With MACE-MPA-0 (machine-learned potential), we obtain for NiPdSi₂ (nickel palladium silicide) in P2₁/m, #11 a lowest optical-branch frequency at the BZ center (negative for an imaginary mode) of 105.9 1/cm. With DFT-LDA, we obtain for BAl₅N₅P in P3m1, #156 a harmonic average of the effective mass of holes over crystal directions of 0.396 m_0. With rigid-ion Morse (force field), we obtain for Ca₂ZnO₃ (calcium zinc oxide) in Immm, #71 (+3.6% biaxial strain in the (001) plane) an average volume per atom of 12.8 Å³/atom. With DFT (PBE), we obtain for an isolated sheet of hafnium(IV) selenide (HfSe₂) an electron affinity of 4.94 eV. Calculations on Zn₂Al₂O₅ (zinc aluminum oxide) in P6₃/mmc, #194 (-1% biaxial strain in the (10-10) plane) with DFT (PBEsol) yield a harmonic average of the effective mass of holes over crystal directions of 1.144 m_0, an energy difference ΔE with respect to the unstrained lattice of 1.869 meV atom⁻¹ and an average in-plane stress (σxx + σyy)/2 (tensile > 0) of -2.732 GPa. With DFT (PBEsol), we obtain for Ti₃C₂Si MAX phase (+0.8% biaxial strain in the (0001) plane) a density of states within about 0.4 eV of the Fermi energy of 0.304 states/eV per atom, an energy difference ΔE with respect to the unstrained lattice of 1.867 meV atom⁻¹ and an average in-plane stress (σxx + σyy)/2 (tensile > 0) of 3.249 GPa. With MACE-MPA-0 (machine-learned potential), we obtain for LaYAl₂O₆ (lanthanum yttrium aluminum oxide) in R32, #155 (-1.2% biaxial strain in the (0001) plane) an energy difference ΔE with respect to the unstrained lattice of 4.426 meV atom⁻¹ and an average in-plane stress (σxx + σyy)/2 (tensile > 0) of -5.532 GPa. Calculations on MgFe₂B₂ (magnesium iron boride) in I4/mmm, #139 (on the lattice of LuFe2B2) with DFT (PBE) yield a net spin moment of 0.53 Bohr magnetons per atom. Calculations on ScInAl2N4 in P2/m (+2% biaxial strain in the (001) plane) with DFT (PBE) yield a length of lattice vector a of 5.399 angstrom, a lattice parameter b of 3.146 angstrom, a c-axis lattice parameter of 5.346 angstrom, a mass density of 5.237 g/cc, a mean nearest-neighbour distance of 2.149 angstrom and a shortest Al–neighbor distance in the first coordination shell of 2.103 angstrom. Calculations on the Co-Ir-Ag-Cu compound CoIrAgCu in P3m1, #156 with DFT (PBE) yield a density of states within about 0.2 eV of the Fermi energy of 0.924 states/eV per atom, a mean Fermi velocity ⟨vF⟩ of 3.376 10⁵ m/s, a spin polarization P close to the Fermi level of -36.77 %, a highest spin moment of any atom of 1.839 μ_B, an orientationally averaged unscreened plasma frequency of 5.818 eV and a Drude plasma frequency for light polarized in the basal plane of 6.337 eV. Calculations on CrFe2CoNi8 in P4/mmm with MEAM (force field) yield an average volume per atom of 11.2 Å³/atom. With DFT (r2SCAN), we obtain for nickeline (nickel monoarsenide) in P6₃/mmc, #194 an average volume per atom of 14.1 Å³/atom. In experiments on it, the volume is 14.07 Å³/atom (diffraction). Calculations on Li₃VP₂O₈ in C2/m, #12 with DFT (r2SCAN) yield a net spin moment of 0.14 Bohr magnetons per atom. Calculations on Mg4As2S in P-6m2 with PBEsol+SOC yield a heat of formation of -0.64 eV per atom. Calculations on GeSn₂C₃ in P3m1, #156 with DFT-LDA yield a density of states within about 0.2 eV of the Fermi energy of 0.254 states/eV per atom. Calculations on the Hf-Cd compound HfCd in P4/nmm, #129 with DFT-LDA yield a calculated electronic band gap of 0.00 eV. Calculations on the Fe-Co-Ni compound Fe₂CoNi in I4̄m2, #119 (+2.4% uniaxial strain along [110]) with DFT (PBEsol) yield a net spin moment of 1.82 Bohr magnetons per atom. With MACE-MPA-0+D3(BJ) (machine-learned potential), we obtain for W3MoS7Se in P3m1 (-0.5% uniaxial strain along [1-100]) an average volume per atom of 18.1 Å³/atom. With DFT (PBEsol), we obtain for Sr2MnS4 in I4/mmm (+3.6% biaxial strain in the (001) plane) a net spin moment of 0.48 Bohr magnetons per atom. With WC, we obtain for the Ru-Cu compound RuCu in P4/mmm, #123 a density of states within about 0.2 eV of the Fermi energy of 1.442 states/eV per atom and a mean Fermi velocity ⟨vF⟩ of 3.612 10⁵ m/s. Calculations on Pd₂GeSi in Pmn2₁, #31 (-3% biaxial strain in the (010) plane) with DFT (r2SCAN) yield a density of states within about 0.2 eV of the Fermi energy of 0.216 states/eV per atom. With DFT (PBEsol), we obtain for the W-Mo compound WMo in R3, #146 (-1.2% biaxial strain in the (10-10) plane) an average volume per atom of 15.6 Å³/atom. With DFT (PBE), we obtain for Nb₂MoN₃ (niobium molybdenum nitride) in P3̄m1, #164 an average volume per atom of 10.6 Å³/atom. Calculations on Li₂ZnGe (lithium zinc germanide) in Cmcm, #63 with DFT (PBE) yield a mass density of 3.718 g/cc, a mean nearest-neighbour distance of 2.603 angstrom, a length of lattice vector a of 7.958 angstrom, a lattice parameter b of 6.763 angstrom, a c-axis lattice parameter of 5.042 angstrom and an average nearest-neighbor distance at the 13-coordinate Li site of 2.991 angstrom. Measurements on Li2ZnGe (low-temperature β, Li2ZnSi type, P-3m1) find a density of 3.77 g/cm³ (X-ray density, X-ray diffraction). Calculations on HTT lanthanum copper oxide with DFT-LDA yield a mass density of 7.046 g/cc, a mean nearest-neighbour distance of 2.176 angstrom, a length of lattice vector a of 3.924 angstrom, a c-axis lattice parameter of 12.41 angstrom and an average nearest-neighbor distance at the 4-coordinate La site of 2.337 angstrom. As measured, it has a = 3.81, c = 13.18 Å (tetragonal). As measured, La2CuO4 (Cmce) has a density of 7.03 g/cm³ (single crystal, annealed in N2). With rev-vdW-DF2, we obtain for W₄Se₃Te₅ in Pm, #6 an average volume per atom of 23.6 Å³/atom. Calculations on orthorhombic germanium(II) selenide with r²SCAN+rVV10 yield a me* of 0.25 m_0. Calculations on Li4CaN2 in I41/amd with PBE+D3(BJ) yield an average volume per atom of 12.7 Å³/atom. Calculations on wurtzite aluminum monophosphide with PET-OMat-S (machine-learned potential) yield an average volume per atom of 20.9 Å³/atom. With DFT (r2SCAN), we obtain for La₃Fe₅GeO₁₄ in P3, #143 a net spin moment of 0.22 Bohr magnetons per atom. Calculations on rhodium monotelluride (RhTe) in P6₃/mmc, #194 with DFT (PBEsol) yield a density of states within about 0.2 eV of the Fermi energy of 0.614 states/eV per atom, an orientationally averaged unscreened plasma frequency of 5.911 eV, a Drude plasma frequency for light polarized in the basal plane of 5.485 eV, a free-carrier plasma energy in the c direction of 6.683 eV, a mean ρ0 × λ over crystal directions of 9.883 10⁻¹⁶ Ω m² and an in-plane ρ0 × λ (⊥ c) of 11.34 10⁻¹⁶ Ω m². Calculations on the Fe-Co-Mn compound Fe₂CoMn in R3m, #160 (-1.5% biaxial strain in the (0001) plane, other dimensions held) with DFT (PBEsol) (remark: doubtful) yield a net spin moment of 0.85 Bohr magnetons per atom.